Task: estimate the rev-vdW-DF2 result for the In_Ge defect in GST-124 in R3m (1/4 substitution).
Answer: a-axis length 4.291 Å, unit cell dimension c 41.33 Å, avg. dopant–NN distance (3 neighbors) 2.965 Å and change in average atomic volume 0.759 %

Q: What does PBE+D3(BJ) give for the Sn_Ga defect in ordered In₀.₇₅Ga₀.₂₅Se₀.₇₅S₀.₂₅ in P3m1 (at a (0001) biaxial strain of -1.6% (ordered structure's axes), site fraction 1/4)?
A: The a-axis length is 3.863 Å, the unit cell dimension c is 16.60 Å, the avg. dopant–NN distance (4 neighbors) is 2.733 Å and the change in average atomic volume is 0.671 %.

Task: estimate the MACE-MPA-0 (machine-learned potential) result for the neutral v_Al defect in ordered AlP₀.₅As₀.₅ in R3̄m (52-atom supercell, elemental reference states).
Answer: E_form 1.6 eV

Q: What does DFT (PBEsol) give for ZrTiNb2B8 in Cmmm?
A: The cell volume per atom is 9 A^3/atom.

Q: What does DFT (PBEsol) give for ordered Na₂MgSe₁.₅S₀.₅ in Fmm2?
A: The E_f is -1.1 eV atom⁻¹.

Task: estimate the DFT (PBEsol) result for yttrium orthotantalate in P2₁/c.
Answer: cell volume per atom 13 A^3/atom
In the lab, YTaO4 (P2/c) shows a volume of 12.22 Å³/atom (diffraction).

Task: estimate the SevenNet-0 (machine-learned potential) result for SnGeSi2O8 in Pmmm.
Answer: elastic Debye temperature θ_D 750.0 K

Task: estimate the PBE+D3(BJ) result for a 2D slab of ReSSe in P3̄m1 (layer count 4).
Answer: work function φ 4.2 eV

Q: What does PET-OMat-S+D3(BJ) (machine-learned potential) give for diarsenic tritelluride in C2/m?
A: The cell volume per atom is 28 A^3/atom.
In experiments on As2Te3 (C2/m), the volume is 28.47 Å³/atom (diffraction).

Q: What does DFT-LDA give for the ordered HgS₀.₅Se₀.₅(110) surface in Pmc2₁ (11.0 Å thick film) (remark: doubtful: it includes the strain energy of another functional's geometry)?
A: The surface formation energy is 0.3 J m⁻².

Q: What does DFT (PBE) give for a (10-10) film of Ta2C (about 8 Å thick)?
A: The DOS within ~0.2 eV of E_F is 0.818 states/eV per atom.

Q: What does rev-vdW-DF2 give for the ordered Sc₀.₅Al₀.₅N(112̄0) surface in R3̄m (9.1 Å thick film)?
A: The ionization energy is 4.0 eV.